Calculated properties

crystal; space group; theory; remark; bulk modulus B [GPa]; measured
Co6SiGe2; P-62m, no. 189; PBEsol; -; 205; -
TaNbCo3Ag; R3m, no. 160; SevenNet-l3i5 (machine-learned potential); -; 154; -
Al6PAs4Sb; P3m1; PBEsol; -; 70; -
SnGe2SiO8; Immm, no. 71; PBEsol; -; 222; -
Ba5Ca3Cd2; P1, no. 1; HSE06; -; 12; -
SrMgAgSn2; I-4m2; SevenNet-l3i5 (machine-learned potential); -; 40; -
BeZn3Hg2S5Se; Cm, no. 8; PET-MAD-S 1.6 (machine-learned potential); -; 66; -
Ga2AlN2As; Cm; r2SCAN; -; 137; -
InGa2SbAs2; Imm2, no. 44; PBEsol; -; 57; -
In7P4As3; R3m; PET-OMAD-S (machine-learned potential); -; 60; -
Ta2NbWO6; R3, no. 146; PET-MAD-S 1.6 (machine-learned potential); -; 238; -
rock salt ZnO; -; PET-OMAD-S (machine-learned potential); -; 172; bulk modulus 202.5 GPa (powder, 300 K, high-pressure X-ray diffraction)
Cu2Al2SeSTe2; C2, no. 5; PBEsol; -; 67; -
Ba2PdO4; Cmmm, no. 65; PBEsol; -; 86; -
CaCdCu4O6; Pmm2, no. 25; MACE-MPA-0 (machine-learned potential); -; 72; -
Rh3Cu6In2Sn; C2/m, no. 12; PBEsol; -; 168; -
MoPd3; Pmm2, no. 25; PBEsol; -; 235; -
HfZrSnTe6; P312, no. 149; HSE06+D3(BJ); -; 39; -
GeSi3O8; Pmmm, no. 47; r2SCAN; -; 297; -
chalcopyrite ZnSiSb2; -; PBEsol; -; 57; -
Li2AlGaS3Se; P1, no. 1; PBEsol; -; 45; -
BaGa2O4; P21, no. 4; HSE06; -; 77; -
HfSi3C4; Amm2; PBEsol; -; 191; -
Mo2Ag2Cu; I4mm, no. 107; HSE06; -; 173; -
La4Sn3PbO4; I4mm; PBEsol; -; 65; -
YScPt; P4/nmm, no. 129; PET-OMat-S (machine-learned potential); doubtful: the cell is unstable against strain in DFT; 81; -
CdHgZn2S4; Amm2, no. 38; Stillinger-Weber (force field); -; 76; -
Ba2NaAuO4; P4/mmm, no. 123; PBEsol; -; 84; -
zinc blende ZnSe; -; PET-OMAD-S (machine-learned potential); -; 62; bulk modulus 64 GPa
LuCu2; Fd-3m, no. 227; SevenNet-l3i5 (machine-learned potential); -; 91; -
ZnPt2Si2; C2/m, no. 12; PBEsol; -; 161; -
CaCu2In; P4/mmm, no. 123; PET-OMAD-S (machine-learned potential); -; 60; -